DFT results

r²SCAN+U run on Cs4Pb3PuBr12 [C2/m] finished: average volume per atom = 41.2 Å³ per atom
r²SCAN+SOC run on Ba2Bi2O2S3 [C2/m] finished: r2SCAN+SOC band gap = 1.50 eV
DFT (r2SCAN) run on La3Sb5O12 [I-43m] finished: average volume per atom = 17.5 Å³ per atom
DFT (r2SCAN) run on La2Ir3CuSb4 [P-4m2] finished: average interband contribution to Im(ε) in the 800–2500 nm range = 25
r²SCAN shifted to the HSE06 gap run on KSnO2 [P-1] finished: index of refraction at 32° to the b-axis for a wavelength of 589 nm = 1.93, principal index of refraction at λ = 589 nm with vibration direction 38° from c = 1.98, refractive index along a* (λ = 589 nm) = 2.02
DFT (r2SCAN) run on YZrSi [P4/nmm] finished: R(450 nm) = 48 %, R(550 nm) = 50 %, R(633 nm) = 46 %, R(650 nm) = 45 %
DFT (r2SCAN) run on SrCo2P2N [I4/mmm] finished: mean Bader effective charge QB of Sr = 1.46 e, mean Bader effective charge QB of Co = 0.06 e, mean Bader effective charge QB of P = 0.26 e, mean Bader effective charge QB of N = -2.10 e
DFT (r2SCAN) run on Li2HfSe2S [Immm] finished: Eg (r2SCAN, no SOC) = 1.20 eV
r²SCAN shifted to the HSE06 gap run on SrAlF5 [P212121] finished: n (E ∥ a, λ = 589 nm) = 1.44, index of refraction along b at a wavelength of 589 nm = 1.44, RI at 589 nm (along c) = 1.45
DFT (r2SCAN) run on YbHfIr2 [P4/mmm] finished: Yb local moment = 0.41 Bohr magnetons
DFT (r2SCAN) run on NbPtSi [Pnma] finished: average volume per atom = 15.2 Å³ per atom [experiment: volume 15.00 Å³/atom (diffraction)]
r²SCAN+U run on WOF3 [P2_12_12_1] finished: first-order pressure coefficient of the electronic gap = -65.5 meV/GPa, calculated hydrostatic deformation potential of the gap (dE_g/dlnV) = 2.21 eV, calculated direct-gap volume deformation potential aV = 2.21 eV, relative change in magnetic moment per unit volumetric strain, (dM/M)/(dV/V) = -0.06, hydrostatic bulk modulus = 33.8 GPa
r²SCAN+U run on MgAlVO4 [Imma] finished: n(Al 3p) per atom summed over filled states = 0.7, centroid of the occupied Al 3p PDOS (E_VBM = 0) = -5.43 eV, n(V 3d) per atom summed over filled states = 3.1, centroid of the occupied V 3d PDOS (E_VBM = 0) = -2.35 eV, n(O 2p) per atom summed over filled states = 5.2, centroid of the occupied O 2p PDOS (E_VBM = 0) = -4.25 eV
r²SCAN+rVV10 run on MgAs2 [P2_1/c] finished: effective electron mass at 4° to the c direction = 0.18 m_e, electron effective mass at 4° from the normal to the bc plane = 0.32 m_e, electron effective mass along [010] = 0.37 m_e
DFT (r2SCAN) run on CrPTe [P2_13] finished: B/G = 1.36, longitudinal wave velocity = 5.36 km s⁻¹, S-wave velocity VS = 3.27 km s⁻¹, vm = 3.61 km s⁻¹, characteristic Debye temperature Θ = 394 K, κL,min = 0.89 W/m-K
DFT (r2SCAN) run on BaVS3 [Cc] finished: 46 component of the elastic stiffness tensor in Voigt notation = 0.7 GPa